First-principles data

Crystal, Space group, System, measured, Theory, Result
orthorhombic Ta₂O₅, Pbam, "Mo_Ta center, 1 in 8", undoped Ta2O5 (phase not stated): band gap = 3.9 eV, hybrid DFT (HSE06), calculated largest E_g near the Fermi energy 2.119 eV; calculated occupied-unoccupied gap 1.589 eV; total spin magnetic moment of the cell 1 μ_B; highest spin magnetic moment among all atomic sites 0.775 μ_B
α-Ga₂O₃, R3̄c, "V_O⁰ center, 40-atom cell", "undoped Ga2O3 (α, corundum, R-3c): band gap = 5.1 eV", PBE+D3, calculated largest E_g near the Fermi energy 2.102 eV; calculated occupied-unoccupied gap 2.102 eV
orthorhombic Mg₅ZnO₆, Amm2, -, -, B3LYP, calculated largest E_g near the Fermi energy 4.312 eV; calculated occupied-unoccupied gap 4.312 eV
HfSe₂, -, "Br_Se center in a sheet, 4.17% Br", -, DFT (PBE), calculated largest E_g near the Fermi energy 0.530 eV; calculated occupied-unoccupied gap 0.000 eV
hexagonal Ba₂Li₂CS, P6̄m2, -, -, HSE06@PBE, calculated largest E_g near the Fermi energy 1.051 eV; calculated occupied-unoccupied gap 1.051 eV
t-ZrO₂, -, "Ta_Zr center, 25% Ta", "undoped ZrO2 (tetragonal, P42/nmc): band gap = 5.8 eV", DFT (PBE), calculated largest E_g near the Fermi energy 3.715 eV; calculated occupied-unoccupied gap 0.000 eV
trigonal MgZn₃S₄, P3m1, under +1% of biaxial strain in the (0001) plane, "Zn0.75Mg0.25S (alloy, P63mc): band gap = 3.95 eV (film, 300 K, optical transmission)", HSE06@PBE, calculated largest E_g near the Fermi energy 3.520 eV; calculated occupied-unoccupied gap 3.520 eV
PbFBr, P4/nmm, "Te substituting for Br, 1 in 8", -, DFT (PBE), calculated largest E_g near the Fermi energy 1.659 eV; calculated occupied-unoccupied gap 0.172 eV
tetragonal GaAl₄P₅, I4̄, -, -, PBE0, calculated largest E_g near the Fermi energy 3.024 eV; calculated occupied-unoccupied gap 3.024 eV
CsCaH3, R-3m, "neutral H vacancy, under -1% of biaxial strain in the (111) plane (on the ordered crystal's own axes), 45-atom cell", -, DFT-LDA, calculated largest E_g near the Fermi energy 2.325 eV; calculated occupied-unoccupied gap 0.052 eV
tetragonal WO₃, P4̄2₁m, "N_O center (next to 1 W), 8.33% N", "undoped WO3 (monoclinic, P21/c): band gap = 2.8 eV", hybrid DFT (HSE06), calculated largest E_g near the Fermi energy 0.946 eV; calculated occupied-unoccupied gap 0.946 eV; total spin magnetic moment of the cell 1 μ_B; highest spin magnetic moment among all atomic sites 0.550 μ_B
benitoite (BaTiSi₃O₉), -, -, -, r2SCANh, calculated largest E_g near the Fermi energy 4.599 eV; calculated occupied-unoccupied gap 4.599 eV